Formula & Space group & Case & Theory & Remark & Result & measured \\
\hline
rhombohedral Mg2 Pb3 Se5 & R$\bar{3}$m, rhombohedral & - & DFT-PBEsol & doubtful: the gap is so narrow that the bands may be inverted & direction-averaged hole mass m$_{h}$ (harmonic mean) 0.161 m0 & - \\
tetragonal ordered Sn$_{0.5}$Si$_{0.5}$O$_{2}$ & P4$_{1}$22, tetragonal & - & HSE12s & - & computed E$_{g}$ 5.03 eV & - \\
Be2GeSiAs4 & I-4 & - & hybrid DFT (HSE06) & - & cell length a 7.575 Å; b 10.72 Å; unit cell dimension c 5.357 Å; density ρ 4.516 g/cm³; mean nearest-neighbor separation 2.285 Å & - \\
trigonal Pt3 S3 Se5 Ti1 & P3m1, trigonal & - & HSE06+D3(BJ) & doubtful & computed smallest direct gap 0.640 eV & - \\
Sc2ZrIn & P4/mmm & - & DFT-PBEsol & - & E$_{f}$ -0.28 eV/atom & - \\
orthorhombic Ba4 Bi1 I5 & Immm, orthorhombic & +2.25% [010]/[001] shear strain & evGW@r2SCAN & - & computed smallest direct gap 2.784 eV & - \\
monoclinic Pd8 Sn3 & C2/m, monoclinic & +1.5% [100] uniaxial strain & DFT-PBEsol & - & mean atomic volume 15.9 Å³ per atom & - \\
CuAu-ordered GaP$_{0.5}$As$_{0.5}$ & P$\bar{4}$m2, tetragonal & (001)-plane biaxial strain: +1% & GW (G0W0 from PBE) & - & computed smallest direct gap 1.502 eV & GaP0.5As0.5 (alloy, F-43m): smallest direct gap = 2.04 eV (polycrystal, 1e+17 carriers per cm³, 300 K, electroreflectance) \\
tetragonal Al1 Co1 Nb1 Ni1 & P4$_{2}$/mmc, tetragonal & - & MS-B86bl & - & density of states within about 0.4 eV of the Fermi energy 0.536 states/eV per atom; spin polarization near the Fermi level -24.23 % & - \\
CuAsTe3 & Cmc21 & - & MACE-MPA-0 (machine-learned potential) & - & mean atomic volume 28.9 Å³ per atom & - \\
tetragonal In1 U1 & P4/mmm, tetragonal & - & DFT (r2SCAN) & doubtful & magnetic moment 1.10 Bohr magnetons per atom & - \\
cubic Ni1 O1 & Fm$\bar{3}$m, cubic & - & DFT-PBEsol & not the ground state & density of states within about 0.2 eV of the Fermi energy 0.888 states/eV per atom; avg. Fermi velocity v$_{F}$ 3.658 10⁵ m/s; spin polarization near the Fermi level -21.09 %; max. atomic spin moment m$_{s}$ 0.912 μ_B & ordered moment = 1.77 μB (rocksalt (cubic), antiferromagnetic, for Ni) \\
monoclinic CHN$_{5}$O$_{3}$ & Cc, monoclinic & - & DFT (LDA) & - & computed E$_{g}$ 2.88 eV & - \\
trigonal Ir1 O6 Ru2 & P$\bar{3}$m1, trigonal & (0001)-plane biaxial strain: +0.8% & DFT (r2SCAN) & - & out-of-plane strain normal to (0001) -0.723 % & - \\
hexagonal K1 S2 Yb1 & P6$_{3}$/mmc, hexagonal & - & MACE-MPA-0 (machine-learned potential) & doubtful: it relaxed to a cell whose proportions differ from the given one's by over 8% & mean atomic volume 26.6 Å³ per atom & K1 S2 Yb1 (R-3m): volume = 24.70 Å³/atom (301 K, diffraction) \\
tetragonal Cr1 Ni1 & P4/mmm, tetragonal & - & SCAN & - & density of states within about 0.4 eV of the Fermi energy 0.729 states/eV per atom; spin polarization near the Fermi level 9.65 %; max. atomic spin moment m$_{s}$ 1.748 μ_B & - \\
cubic Li3 O4 Sb1 & P$\bar{4}$3n, cubic & - & vdW-DF3-opt2 & - & average electron effective mass 0.51 m0 & - \\
TiRuNi3Si3 & Amm2 & - & MACE-MPA-0 (machine-learned potential) & - & mean atomic volume 12.1 Å³ per atom & - \\
rhombohedral Cr1 F6 Li2 Na1 & R$\bar{3}$, rhombohedral & - & WC & doubtful & average electron effective mass 7.47 m0 & - \\
Ta2B & I4/mcm & - & vdW-DF-cx & - & density of states within about 0.2 eV of the Fermi energy 0.471 states/eV per atom & - \\
KBe2F5 & C2 & +1% uniaxial strain along [001] & r2SCANh & - & computed smallest direct gap 9.120 eV & - \\
cubic Al1 Pt7 & Fm$\bar{3}$m, cubic & +3% [111] uniaxial strain & hybrid DFT (HSE06) & - & computed E$_{g}$ 0.00 eV & - \\
monoclinic Cd2 O8 Sn3 & C2/m, monoclinic & - & DFT (r2SCAN) & doubtful & direction-averaged hole mass m$_{h}$ (harmonic mean) 2.939 m0 & - \\
orthorhombic ordered Ge$_{0.5}$Si$_{0.5}$O$_{2}$ & Cmmm, orthorhombic & - & hybrid DFT (HSE06) & - & density ρ 5.369 g/cm³; mean nearest-neighbor separation 1.800 Å; cell length a 6.039 Å; b 6.107 Å; unit cell dimension c 2.763 Å; ⟨d$_{NN}$⟩ (Ge site, 6-fold coordination) 1.870 Å & - \\
tetragonal Ag4 Au4 Cd1 & I4/mmm, tetragonal & - & hybrid DFT (HSE06) & - & computed E$_{g}$ 0.00 eV & - \\
orthorhombic Ni2 Si6 Ti1 & Immm, orthorhombic & biaxially strained by +2% in the (010) plane, cell otherwise fixed & MACE-MPA-0 (machine-learned potential) & - & strain energy per atom 8.160 meV per atom; mean biaxial stress (tension positive) 4.389 GPa & - \\
orthorhombic Ag2 Ba1 Cu2 Eu1 Ge4 & C222, orthorhombic & - & CHGNet 0.3.0 (machine-learned potential) & - & mean atomic volume 21.0 Å³ per atom & - \\
Fe2O3 & Ia-3 & - & DFT (r2SCAN) & - & density ρ 5.030 g/cm³; mean nearest-neighbor separation 2.001 Å; cell length a 9.448 Å; ⟨d$_{NN}$⟩ (Fe site, 6-fold coordination) 2.037 Å & a = 9.404 Å (β, cubic); Fe2O3 (hexagonal, R-3c): density = 5.24 g/cm³ \\
hexagonal ordered BCl$_{1.5}$I$_{1.5}$ & P$\bar{6}$, hexagonal & 1 GPa & B3LYP & - & computed E$_{g}$ 3.88 eV & - \\
tetragonal Hg3 N4 W1 & I$\bar{4}$2m, tetragonal & - & DFT-PBEsol & - & mean atomic volume 15.8 Å³ per atom & - \\
monoclinic ordered MoS$_{0.25}$Se$_{0.75}$Te & Cm, monoclinic & - & DFT (LDA) & - & direction-averaged hole mass m$_{h}$ (harmonic mean) 1.432 m0 & - \\
Ge2S3H2 & R-3 & +1.5% biaxial strain in the (0001) plane, other dimensions held & HSE06+D3 & - & mean nearest-neighbor separation 1.820 Å; minimum distance from H to its nearest neighbors 1.520 Å; first-shell H bond distance (max.) 1.527 Å & - \\